Task: estimate the r2SCAN+rVV10 result for BaTb2O4 (space group Pnma).
Answer: volume 15.6 Å³ per atom

Task: estimate the r2SCAN+rVV10 result for the (110) surface of ZnIn2GeAs4 (space group I-42m).
Answer: surface energy 0.75 J/m²

Task: estimate the PBEsol result for ScTe (space group P63/mmc).
Answer: volume 24.4 Å³ per atom
In experiments on it, the volume is 24.71 Å³/atom (293 K, diffraction).

Q: What does r2SCAN+DMFT at 600 K with a fixed double counting, paramagnetic, with an assumed rate for phonons give for TiMn2Ga5 (space group I4/mmm)?
A: The paramagnet's resistivity at 600 K by DMFT is 182 μΩ cm and the paramagnet's Seebeck coefficient at 600 K by DMFT is 2 μV/K.

Task: estimate the PBE0 result for LiLuF₄ (space group I4₁/a).
Answer: electronic permittivity 2.19, lowest optical vibration at Γ 129 cm⁻¹ and highest vibration at Γ, with the longitudinal shift 569 cm⁻¹

Q: What does r2SCAN+rVV10 give for the (130) CuHg₂Te₃ surface (space group Imm2)?
A: The surface energy is 0.36 J/m².

Task: estimate the phonons at Γ and the response to a field (r2SCAN) result for ilmenite-type ZnTiO₃.
Answer: static permittivity, as AMSET was given it 24.4 and polar phonon's effective energy 74 meV

Task: estimate the r2SCAN, from the Fermi surface result for Ta2Si (space group I4/mcm).
Answer: mean plasma frequency 3.52 eV